Fe3TlSe3 [P63/m]
functional: PBE
magnetic moment: 0.87 Bohr magnetons per atom

MnNiO6Sr2 [#123]
functional: PBEsol
remark: doubtful
magnetic moment: 0.24 Bohr magnetons per atom

Co2Mn3Ni [#123], +1.6% biaxial strain in the (001) plane
functional: LDA (VWN)
magnetic moment: 2.12 Bohr magnetons per atom

cubic perovskite BaO3Ru
functional: HSE06
magnetic moment: 0.40 Bohr magnetons per atom
observed: saturation moment per atom = 0.16 μB (3C cubic perovskite)

Fe6Ga6Hf [#71], +3% biaxial strain in the (001) plane
functional: LAK
magnetic moment: 1.09 Bohr magnetons per atom

FeMnNi6 [#225], -2.25% biaxial strain in the (001) plane, other dimensions held
functional: PBEsol
magnetic moment: 1.18 Bohr magnetons per atom

CrP [#194], on the lattice of CrAs
functional: r2SCAN
magnetic moment: 1.51 Bohr magnetons per atom

Mn3IrCu2Al6 [P2/m], at 4.5 GPa
functional: LDA
magnetic moment: 0.47 Bohr magnetons per atom

CoRh [#187], +2.4% biaxial strain in the (10-10) plane, other dimensions held
functional: rSCAN
magnetic moment: 1.38 Bohr magnetons per atom

HfFe6Ge6-type LuMn6Sn6, spins alternating (0001) planes
functional: PBEsol
magnetic moment: 0.00 Bohr magnetons per atom

GeNi2ZnZr2 [#38], -1% uniaxial strain along [010]
functional: PBEsol
magnetic moment: 0.00 Bohr magnetons per atom

Mn [Im-3m]
functional: PBEsol
remark: not the ground state
magnetic moment: 0.64 Bohr magnetons per atom